DFT results

At the PBEsol level, WZrS$_{3}$Se in No. 156 shows a N(E) within ~0.2 eV of E$_{F}$ of 0.285 states/eV per atom.
According to GW (G0W0 from PBE), titanium nitride fluoride in No. 216 (keeping the HfNF lattice) has a computed lowest direct bandgap of 2.886 eV.
According to PBEsol, Fe3CoMn3 in Cm (+1% biaxial strain in the (100) plane, other dimensions held) (remark: doubtful) has a computed band gap E$_{g}$ of 0.00 eV.
According to r²SCAN, In$_{5}$AlP$_{5}$As in No. 156 (+2.4% strain applied along the [1$\bar{1}$00] axis) has an atomic volume of 25.5 Å³ per atom.
At the PBEsol level, CaFe2O4 in I41/amd shows a largest atomic spin magnetic moment of 3.560 μB. Measurements on CaFe2O4 (Pnma) find an ordered moment of 4 μB (for Fe, 4.2 K).
According to PBEsol, Pb2ZrGeO6 in Amm2 has an atomic volume of 13.5 Å³ per atom.
At the revPBE+D3(BJ) level, Na3As-type lithium phosphide ((0001) in-plane biaxial strain of +3%, no out-of-plane cell relaxation) shows a lowest optical phonon frequency at Γ (imaginary shown as negative) of 130.5 cm⁻¹.
According to PBEsol, GePb$_{3}$C$_{4}$ in No. 160 (at p = 15 GPa) has a unit cell dimension a of 3.085 Å, a unit-cell edge length c of 41.86 Å, a density ρ of 10.71 g cm⁻³, a mean nearest-neighbour (NN) spacing of 2.027 Å and a mean first-shell distance at the Pb site of 2.200 Å.
According to MACE-MPA-0 (machine-learned potential), ordered CdSe$_{0.25}$Te$_{0.375}$S$_{0.375}$ in No. 6 has an atomic volume of 30.9 Å³ per atom.
At the GW (G0W0 from LDA) level, CuAu-ordered Ga2PAs in P-4m2 (remark: doubtful: the step to a band edge, which was taken from another method's bands, may not hold here) shows a computed band gap E$_{g}$ of 1.60 eV. When Ga2PAs (alloy, F-43m) is measured, the band gap is 2.0 eV (300 K).
According to PBE, NaAgCl$_{2}$ in No. 156 has a lowest optical phonon frequency at Γ (imaginary shown as negative) of 31.74 cm⁻¹.
At the PBE level, a sheet of BiSbS3 (remark: doubtful) shows an electron affinity χ of 5.28 eV.